DFT results

ordered Sc₀.₅In₀.₅N (R3̄m, no. 166) / PET-OMat-S (machine-learned potential) / elastic stiffness coefficient c44: 90.97 GPa / VRH Poisson's ratio: 0.249 / longitudinal sound speed in the polycrystalline material: 7.106 km/s / polycrystalline transverse sound velocity: 4.106 km/s / θD from elastic constants: 588.4 K
BN (P6̄m2, no. 187), -2% biaxial strain in the (0001) plane / DFT-LDA / theoretical energy band gap: 4.34 eV [measured: unstrained BN (P-6m2): optical gap = 6.04 eV (deep-UV cryogenic micro-photoluminescence of the exciton)]
wurtzite AlP (P63mc) / DFT (PBEsol) / V/N: 20.5 Å³ per atom
TiCoCu₂ (P4mm, no. 99) / DFT (PBEsol) / enthalpy of formation: -0.12 eV/atom